{"compound": "IrMn", "space_group": "P4/mmm", "system": "(001) biaxial strain, ε = -1.2%", "method": "LDA", "volume [Å³/atom]": 12.1, "experimental value": "unstrained IrMn (P4/mmm): volume = 13.53 Å³/atom (diffraction)"}
{"compound": "AgI", "space_group": "Fm-3m", "method": "PBE+D3", "volume [Å³/atom]": 27.9, "experimental value": "AgI (P6mm): volume = 34.45 Å³/atom (diffraction)"}
{"compound": "ordered CdS0.5Te0.5", "space_group": "P-4m2", "method": "PBEsol", "volume [Å³/atom]": 29.0}
{"compound": "L10 PtFe", "space_group": "P4/mmm", "method": "PBEsol", "remark": "not the ground state", "volume [Å³/atom]": 13.3, "experimental value": "volume = 13.70 Å³/atom (diffraction)"}